formula	space group	system	functional	V/N [A^3/atom]	expt.
CaH2	Fm-3m	at 4.5 GPa	AM05	12.0	CaH2 (Pnma) at ambient pressure: volume = 12.25 Å³/atom (150 K, diffraction)